First-principles data

We ran DFT (r2SCAN) on Cu2Mn3O8 (space group C2/m) and found that its bulk modulus is 161 GPa.

When AlAsO4 (aluminum orthoarsenate) (space group I4_1md) is calculated with DFT (r2SCAN), the bulk modulus is 233 GPa. Experiment gives AlAsO4 (low-quartz type, P3121) a bulk modulus of 36 GPa (single crystal, single-crystal X-ray diffraction in diamond-anvil cell).

We ran DFT (r2SCAN) on L12-ordered CoPt3 and found that its bulk modulus is 244 GPa.

When Ba3P2S8 (space group P-3m1) is calculated with DFT (r2SCAN), the bulk modulus is 37 GPa.